DFT results

At the r²SCAN+U level, K2CoMnO4 [I-4] shows a largest atomic magnetic moment of 3.06 μ_B, a volume magnetization μ_0M of 0.00 T and an absolute spin polarisation at the Fermi level of 100 %. At the DFT-r2SCAN level, Heusler Co₂NbSn shows a largest atomic magnetic moment of 1.45 μ_B, a volume magnetization μ_0M of 0.60 T, an absolute spin polarisation at the Fermi level of 93 % and an energy by which FM order is favored over the best competing order of 85 meV per magnetic atom. As measured, it has a saturation moment per atom of 0.172 μB. At the r²SCAN+U+rVV10 level, Mn4SiO4(TeO3)Br2 [P21/m] shows a largest atomic magnetic moment of 4.24 μ_B, a volume magnetization μ_0M of 0.00 T and an energy by which FM order is favored over the best competing order of -20 meV per magnetic atom. According to DFT-PBE, Mn2PdPt [P4/mmm] has a largest atomic magnetic moment of 3.73 μ_B, a volume magnetization μ_0M of 0.00 T, an absolute spin polarisation at the Fermi level of 0.0 % and an energy by which FM order is favored over the best competing order of -285 meV per magnetic atom. Measurements on it find an ordered moment of 4.093 μB (L1_0 (CuAu-I type), Pt/Pd disordered, for Mn, 296 K, neutron powder diffraction). According to r²SCAN+U, MgNiTc₂O₆ [#146] has a largest atomic magnetic moment of 1.67 μ_B, a volume magnetization μ_0M of 0.22 T and an energy by which FM order is favored over the best competing order of -166 meV per magnetic atom. At the DFT-HSE06 level, CaMn₂Sb₂ [#109] shows a largest atomic magnetic moment of 4.38 μ_B and a volume magnetization μ_0M of 0.00 T. Measurements on CaMn2Sb2 (P-3m1) find an ordered moment of 3.4 μB (for Mn, neutron diffraction). At the DFT-r2SCAN level, CsW8O24 [P-4m2] shows a largest atomic magnetic moment of 0.08 μ_B, a volume magnetization μ_0M of 0.02 T, an absolute spin polarisation at the Fermi level of 78 % and an energy by which FM order is favored over the best competing order of 6.3 meV per magnetic atom. According to DFT-PBE, TiCrFe₄Si₂ [#141] has a largest atomic magnetic moment of 1.81 μ_B, a volume magnetization μ_0M of 0.00 T and an energy by which FM order is favored over the best competing order of -31 meV per magnetic atom. According to DFT-r2SCAN, Y₂Co₁₅Ga₂ [#166] has a largest atomic magnetic moment of 1.84 μ_B, a volume magnetization μ_0M of 1.14 T, an absolute spin polarisation at the Fermi level of 51 % and an energy by which FM order is favored over the best competing order of 131 meV per magnetic atom. At the DFT-r2SCAN level, K2GdO3 [P2/m] shows a largest atomic magnetic moment of 6.86 μ_B, a volume magnetization μ_0M of 0.00 T and an energy by which FM order is favored over the best competing order of -4 meV per magnetic atom. At the DFT-PBE level, Tl₃CrCl₅ [#140] shows a largest atomic magnetic moment of 3.18 μ_B, a volume magnetization μ_0M of 0.00 T and an energy by which FM order is favored over the best competing order of -2 meV per magnetic atom. At the DFT-r2SCAN level, LiGeN₂ [#33] shows a largest atomic magnetic moment of 0.54 μ_B, a volume magnetization μ_0M of 0.25 T, an absolute spin polarisation at the Fermi level of 100 % and an energy by which FM order is favored over the best competing order of 11 meV per magnetic atom. According to DFT-r2SCAN, MnAl₂O₄ [#82] has a largest atomic magnetic moment of 4.07 μ_B, a volume magnetization μ_0M of 0.00 T and an energy by which FM order is favored over the best competing order of -7 meV per magnetic atom. As measured, MnAl2O4 (spinel, Fd-3m) has an ordered moment of 3.58 μB (for Mn, 4.2 K, tetrahedral site, inversion 0.042, not corrected for inversion, neutron diffraction). At the DFT-r2SCAN level, A-site-ordered perovskite YMn₃Al₄O₁₂ shows a largest atomic magnetic moment of 3.28 μ_B, a volume magnetization μ_0M of 0.00 T and an energy by which FM order is favored over the best competing order of -18 meV per magnetic atom. According to DFT-r2SCAN, CuThCl₆ [#5] has a largest atomic magnetic moment of 0.59 μ_B, a volume magnetization μ_0M of 0.00 T and an energy by which FM order is favored over the best competing order of -1 meV per magnetic atom. At the r²SCAN+U level, NiFe₄Ti₃O₁₂ [#1] (remark: the magnetic order is undecided) shows a largest atomic magnetic moment of 3.92 μ_B, a volume magnetization μ_0M of 0.90 T and an energy by which FM order is favored over the best competing order of -24.6 meV per magnetic atom. According to DFT-r2SCAN, BaLaCo₂O₆ [#129] has a largest atomic magnetic moment of 2.63 μ_B, a volume magnetization μ_0M of 0.50 T and an energy by which FM order is favored over the best competing order of 2 meV per magnetic atom. Measurements on Ba0.5La0.5CoO3 (P4/mmm) find a saturation moment per atom of 0.4 μB (5 K, SQUID magnetometry). According to DFT-r2SCAN, Ba₂Y₂Co₄O₁₁ [#123] has a largest atomic magnetic moment of 2.42 μ_B, a volume magnetization μ_0M of 0.05 T, an absolute spin polarisation at the Fermi level of 95 % and an energy by which FM order is favored over the best competing order of -103 meV per magnetic atom. According to DFT-r2SCAN, MnFeO2(OH)2 [Fdd2] has a largest atomic magnetic moment of 3.78 μ_B, a volume magnetization μ_0M of 0.00 T and an energy by which FM order is favored over the best competing order of -152.7 meV per magnetic atom. According to DFT-r2SCAN, Ba₂NiRuO₆ [#225] has a largest atomic magnetic moment of 1.68 μ_B, a volume magnetization μ_0M of 0.36 T, an absolute spin polarisation at the Fermi level of 100 % and an energy by which FM order is favored over the best competing order of 12 meV per magnetic atom. According to DFT-r2SCAN, NbFeGa [#189] (remark: the magnetic order is undecided) has a largest atomic magnetic moment of 2.61 μ_B, a volume magnetization μ_0M of 0.17 T, an absolute spin polarisation at the Fermi level of 15 % and an energy by which FM order is favored over the best competing order of -89.9 meV per magnetic atom. According to r²SCAN+U, Sr₃Bi₂Fe₂O₉ [#12] has a largest atomic magnetic moment of 3.75 μ_B, a volume magnetization μ_0M of 0.00 T, an absolute spin polarisation at the Fermi level of 0.0 % and an energy by which FM order is favored over the best competing order of -196 meV per magnetic atom. At the DFT-r2SCAN level, CoAlSi [#139] (remark: the magnetic order is undecided) shows a largest atomic magnetic moment of 0.62 μ_B, a volume magnetization μ_0M of 0.00 T, an absolute spin polarisation at the Fermi level of 0.0 % and an energy by which FM order is favored over the best competing order of -2 meV per magnetic atom. At the DFT-r2SCAN level, Cs₂EuF₆ [#139] shows a largest atomic magnetic moment of 5.38 μ_B, a volume magnetization μ_0M of 0.29 T and an energy by which FM order is favored over the best competing order of 0.0 meV per magnetic atom.